Simulation summary

compound	symmetry	measured	theory	volume per atom [A^3/atom]
calcium monoaluminate-II	-	volume = 12.73 Å³/atom (diffraction)	r2SCAN+rVV10	12.3
Ca<sub>2</sub>Sn<sub>2</sub>O<sub>5</sub>Cl<sub>2</sub>	I4/mmm	-	r2SCAN+rVV10	16.5
Ti3Se4	P63/m	-	r²SCAN	21.8
Pb<sub>2</sub>GeTeSe<sub>2</sub>	P3m1	-	r2SCAN+rVV10	28.5
Y<sub>4</sub>AsTe<sub>3</sub>	Cmmm	-	r2SCAN+rVV10	27.9
La<sub>2</sub>Bi<sub>4</sub>O<sub>9</sub>	P2<sub>1</sub>/c	-	r²SCAN	18.1
layered perovskite Ca<sub>3</sub>Ti<sub>2</sub>O<sub>7</sub>	-	-	r2SCAN+rVV10	11.8
Rh5Pb3	Pbam	-	r²SCAN	17.2
ordered Hg<sub>0.25</sub>Zn<sub>0.75</sub>Te	Pmn2<sub>1</sub>	-	r²SCAN	30.1
CaAg2Bi2	Cmcm	-	r²SCAN	25.6
NaBeSb	P6<sub>3</sub>/mmc	volume = 23.10 Å³/atom (diffraction)	r2SCANh	23.1
CaCr(PO<sub>4</sub>)<sub>2</sub>	C2/m	-	r2SCAN+U	11.7
LuVO<sub>3</sub>	Pnma	-	r²SCAN	10.9
ordered PbSe<sub>0.25</sub>S<sub>0.75</sub>	R-3m	-	r²SCAN	27.4
Ag<sub>24</sub>MnSb<sub>7</sub>O<sub>32</sub>	C2	-	r²SCAN	13.7
SnSb<sub>2</sub>Te<sub>4</sub>	R-3m	volume = 31.94 Å³/atom (diffraction)	r2SCAN+rVV10	32.7